Calculated properties

In2GaVO6 (P-6m2) by r²SCAN → volume per atom 11.6 Å³/atom
orthorhombic ZnAl2Si2 (Pmma) by r²SCAN → volume per atom 17.4 Å³/atom
monoclinic BaNi2Fe2N4 (C2/c) by r²SCAN → volume per atom 14.2 Å³/atom
MgCrSi (P4/nmm) by GGA-PBEsol → volume per atom 15.4 Å³/atom
cubic FeRhSb (F-43m) by r²SCAN → volume per atom 18.4 Å³/atom
TiSnO2 (R-3m) by r2SCAN+U+rVV10 → volume per atom 14.6 Å³/atom
tetragonal Ti6Sn2O (I4/mmm) by r²SCAN → volume per atom 16.2 Å³/atom
tetragonal Li3Hf2Cu3 (P4/mmm) by r²SCAN → volume per atom 16.7 Å³/atom
YVI5 (C2/m) by r2SCAN+U+rVV10 → volume per atom 37.9 Å³/atom
rhombohedral YMn3O5 (R-3m) by r²SCAN → volume per atom 12.8 Å³/atom
Sc3ZrN (P63/mmc) by r²SCAN → volume per atom 19.1 Å³/atom
hexagonal Fe2In3VO9 (P6_3mc) by r2SCAN+U → volume per atom 11.9 Å³/atom
Fe2TcO5 (P-3c1) by r2SCAN+U → volume per atom 10.5 Å³/atom
orthorhombic Sr3CuNbN4 (Pnna), NM calculation by r²SCAN → volume per atom 16.8 Å³/atom
Bi2Sb2TeSe5 (P21/m) by r2SCAN+rVV10 → volume per atom 29.1 Å³/atom
Pd2InSi (P21/m) by r²SCAN → volume per atom 17.1 Å³/atom
triclinic PmTaBr8 (P-1) by r2SCAN+rVV10 → volume per atom 33.3 Å³/atom
Rh2Si2Se (P63/mmc) by r2SCAN+rVV10 → volume per atom 16.0 Å³/atom
monoclinic Mg4SnB2 (C2/m) by r²SCAN → volume per atom 16.7 Å³/atom
cubic bismuth(III) oxide (I-43d) by r²SCAN → volume per atom 21.9 Å³/atom; vs lab value: Bi2O3 (P-421c): volume 16.88 Å³/atom (diffraction)
orthorhombic NaV(SO4)F2 (Pccn) by r2SCAN+U → volume per atom 13.4 Å³/atom
monoclinic PbBiIrSe4Br (C2/m), NM calculation by r2SCAN+rVV10 → volume per atom 26.4 Å³/atom
MgMn2Rh2P4 (P21/c) by r²SCAN → volume per atom 13.9 Å³/atom
tetragonal Zr2PtSb4 (I4/mmm) by r2SCAN+rVV10 → volume per atom 21.6 Å³/atom
orthorhombic W5Mn2B6 (Amm2) by r²SCAN → volume per atom 10.3 Å³/atom
Ba6Si (P21/m) by r²SCAN → volume per atom 54.8 Å³/atom
GaSnTaS5 (P4/nmm) by r2SCAN+rVV10 → volume per atom 25.0 Å³/atom
BaSi2 (P42/nmc) by LAK → volume per atom 37.8 Å³/atom; vs lab value: BaSi2 (P-3m1): volume 25.20 Å³/atom (diffraction)
B2 TiCo (Pm-3m) by r²SCAN → volume per atom 13.3 Å³/atom
monoclinic Pt4Ge5 (P2_1/m) by r²SCAN → volume per atom 17.4 Å³/atom
monoclinic Zn2AuSbO6 (P2_1/c) by r2SCAN+rVV10 → volume per atom 11.5 Å³/atom
Cu2RuO5 (P21/c) by r²SCAN → volume per atom 10.2 Å³/atom